Simulation summary

Formula  Space group  Case  experiment  Theory  Remark  Volume [Å3/atom]
In₅Ga₂P₅As₂  R3m  -  -  PET-OMat-S (machine-learned potential)  -  25.7
BSe  R-3m  at 0.5 GPa  -  r2SCAN+D3(BJ)  -  15.9
LaAl₂SiSn  P3m1  -  -  LDA  -  23.4
Ta2MoAu  Fm-3m  -  -  LDA  -  16.5
Al4Se3S2  C2/m  -  -  HSE06  -  19.5
GdSbO4  P2/c  -  -  HSE06  -  13.0
CaGaAlS₄  Cmcm  -  -  PET-MAD-S 1.6 (machine-learned potential)  -  22.8
CaLaAgGa  F-43m  -  -  HSEsol  -  25.6
Au3C  R-3m  -  -  HSE06  -  19.2
PbCdSSe  C2/m  -  -  SevenNet-0 (machine-learned potential)  -  25.4
YAlO3  Imma  -  YAlO3 (P63/mmc): volume 12.34 Å³/atom (diffraction)  PET-OMAD-S (machine-learned potential)  -  10.1
NbS  Pm3̄m  -  NbS (P-6m2): volume 15.55 Å³/atom (diffraction)  r2SCAN  -  18.7
CuAgCoBr₄  I4̄  -  -  r2SCANh  -  28.0
Ca2SnS3  P-3m1  -  -  HSE06  -  23.9
SrHfF₆  Fm3̄m  starting from the Fm-3m structure  SrHfF6 (P21/c): volume 15.94 Å³/atom (293 K, diffraction)  MS0  -  21.4
HfGeS  P4/nmm  -  volume 17.25 Å³/atom (diffraction)  rev-vdW-DF2  -  17.5
Ti₂InN  R3̄m  -  -  MACE-MPA-0 (machine-learned potential)  -  14.6
AgSeO₄  P1̄  -  -  HSE06  doubtful: it relaxed to a cell whose proportions differ from the given one's by over 8%  16.8
PtO  P4₂/mmc  -  volume 12.34 Å³/atom (diffraction)  PET-OMAD-S (machine-learned potential)  -  12.7
AlBN₂  P3m1  under an applied pressure of 10 GPa  -  PET-OMat-S (machine-learned potential)  -  8.0
C15 CaAl₂  Fd3̄m  -  volume 21.49 Å³/atom (diffraction)  HSE12s  -  21.5
NbMo₂  Fd3̄m  -  -  LDA  -  16.5
Ga₃NPSb  P1  -  -  HSE06  -  19.1
BaSiTe₃  P1̄  -  -  r2SCANh  -  37.4
ScCu₄Zn  F4̄3m  -  -  SCAN+rVV10  -  13.2
H-phase Ti₂AlN  -  -  -  r2SCAN+rVV10  -  13.0
KLaSn₂O₆  Imm2  -  -  LDA  -  12.8
InGa₅AlSb₇  R3m  -  -  LDA  -  28.7
Ga₂Se₂Te  I4₁md  +1.5% biaxial strain parallel to (100)  unstrained Ga2Se2Te (I41md): volume 28.26 Å³/atom (diffraction)  PET-OMat-S (machine-learned potential)  -  31.0
Ba₅In  P4/mmm  -  -  HSE12s  -  58.2
ZrS2  R-3m  -0.5% biaxial strain in the (0001) plane  -  rVV10  -  23.1
cubic Ca₂Sn  -  -  -  r2SCAN+D3(BJ)  -  35.2